DFT results

LuAgO2 (P63/mmc) by DFT-PBEsol (remark: without LO-TO splitting) => highest Γ-point phonon frequency 660 cm⁻¹
Rh2PtInB (P4/mmm) by DFT-HSE06 (remark: doubtful: the average over energy may be far from the value at the Fermi level itself, and can even change the other way) => density of electronic states g(E) within roughly 0.2 eV on either side of the Fermi level 0.096 states/eV per atom
rubidium rhodium selenide (RbRhSe2) (R3m) by PBEsol+DMFT => largest paramagnetic-state d-shell local moment at long times 0.000 μ_B, maximum instantaneous local moment of a d shell 1.167 μ_B
intermetallic Mn2CoGa (F-43m) by MS-PBEl => net magnetization 2.00 Bohr magnetons per atom; vs observed: saturation moment per atom = 0.525 μB (5 K, magnetometry)
B2Al2N3As (Cmm2) by r2SCAN+D4 => E_f -0.45 eV atom⁻¹
GeClBr (Pmn21) by DFT-HSE06 => calculated min. direct gap 2.931 eV
HfO2 (P42/nmc), +4.5% uniaxial strain along [001], other dimensions held by DFT (LDA) => strain energy Es 20.92 meV per atom, uniaxial normal stress (compression negative) 13.13 GPa
intermetallic Ir6Zn3ZrAl2 (Immm), -1.5% equibiaxial strain in (100) by DFT-r2SCAN => cell parameter a 4.371 Å, b-axis lattice constant 6.019 Å, c-axis length 12.69 Å, mass density 14.86 g/cm³, mean distance to the closest neighbouring atom 2.569 Å, d_min(Zr–first shell) 2.685 Å
Ti4Si2CN (P-3m1) by DFT-r2SCAN => bulk resistivity at room temperature 16.4 uOhm cm
ReB2 (rhenium diboride) (R-3m) by DFT-r2SCAN => wavenumber of the lowest-lying optical phonon at the Brillouin zone centre (negative if imaginary) 88.41 cm⁻¹
Ca2Sb2O7 (calcium pyroantimonate) (C2/m) by MACE-MPA-0+D3(BJ) (machine-learned potential) => cell volume per atom 16.4 A^3/atom; vs observed: Ca2Sb2O7 (Fd-3m): volume = 12.27 Å³/atom (diffraction)
HfAu2 (I4/mmm) by DFT-r2SCAN => wavenumber of the lowest-lying optical phonon at the Brillouin zone centre (negative if imaginary) 94.04 cm⁻¹
intermetallic Hf2Rh (I4/mcm) by DFT-PBEsol => E_f -0.56 eV atom⁻¹; vs observed: Hf2Rh (Fd-3m): formation enthalpy = -201 kJ/mol (give or take 0.016)
strontium calcium chloride (SrCa3Cl8) (Pm-3m) by PBEsol+D3 (remark: doubtful: it includes the strain energy of another functional's geometry) => energy relative to the composition-weighted average of SrCl2 and CaCl2 in their Fm-3m forms 6.224 meV per atom
TiMoCN (I-4m2), same cell size and shape as TiNbCN by WC => density of electronic states g(E) within roughly 0.2 eV on either side of the Fermi level 0.619 states/eV per atom
Cd3Zn2Se2Te3 (Imm2), +1% biaxial strain in the (010) plane by DFT-HSE06 => calculated min. direct gap 1.422 eV, strain energy Es 1.504 meV per atom, mean biaxial stress (tension positive) 0.797 GPa